Benchmark for Ti6O (P-31c)

Lattice constant a: calculated: r2SCAN 5.109 Å | expt.: 5.14 Å (diffraction)
Volume: calculated: PBE 15.36 Å³/atom; SevenNet-0 (machine-learned potential) 15.31 Å³/atom; PBEsol 14.79 Å³/atom; GFN1-xTB (tight binding) 15.77 Å³/atom; r2SCAN 15.22 Å³/atom | expt.: 15.49 Å³/atom (diffraction)
Lattice constant c: calculated: r2SCAN 9.462 Å | expt.: 9.48 Å (diffraction)